PBE gives orthorhombic FeInLi2S4 (space group No. 22) a density of 3.630 g/cm³, a mean distance to the nearest neighbour of 2.483 Å, a lattice constant a of 7.375 Å, a lattice constant b of 7.378 Å, a lattice constant c of 10.52 Å and a mean distance from the S site to its first shell of neighbours of 2.593 Å.
As measured, PbSnO3 (Fd-3m) has a volume of 15.39 Å³/atom (diffraction). PBEsol+U+SOC gives cubic perovskite lead metastannate (space group No. 221) a volume of 13 Å³/atom.
PBEsol predicts that rhombohedral Co3SeSn2Te (space group No. 160) (-4.5% biaxial strain parallel to (10-10), zero out-of-plane strain) has a density of states within about 0.2 eV of the Fermi level of 0.647 states/eV per atom, a largest spin moment on one atom of 0.000 μB, an energy relative to the unstrained cell of 64.67 meV/atom and a mean in-plane stress, positive in tension of -15.53 GPa.
HSE06@PBE gives orthorhombic MgPbBr2I2 (space group No. 25) (in the unit cell of CdMgBr2I2) a computed band gap of 2.7 eV.
PBE+D3(BJ) predicts that hexagonal ReVS4 (space group No. 187) ((0001)-plane biaxial strain: +3%) has a density of states within about 0.2 eV of the Fermi level of 0.891 states/eV per atom, an energy relative to the unstrained cell of 11.53 meV/atom and a mean in-plane stress, positive in tension of 4.308 GPa.
PBE+D3(BJ) predicts that TiMoS2Te2 (space group P-6m2) (+1.5% biaxial strain in the (0001) plane) has a magnetic moment of 0.0 μB/atom.
PBE predicts that tetragonal AuLi2KO2 (space group No. 107) has a lattice constant a of 3.926 Å, a lattice constant c of 11.61 Å, a density of 5.230 g/cm³, a mean distance to the nearest neighbour of 2.123 Å, a shortest distance from O to its first shell of neighbours of 2.017 Å and a longest distance from O to its first shell of neighbours of 2.304 Å.
PBE gives tetragonal Pb5CoY (space group No. 123) a volume of 27 Å³/atom.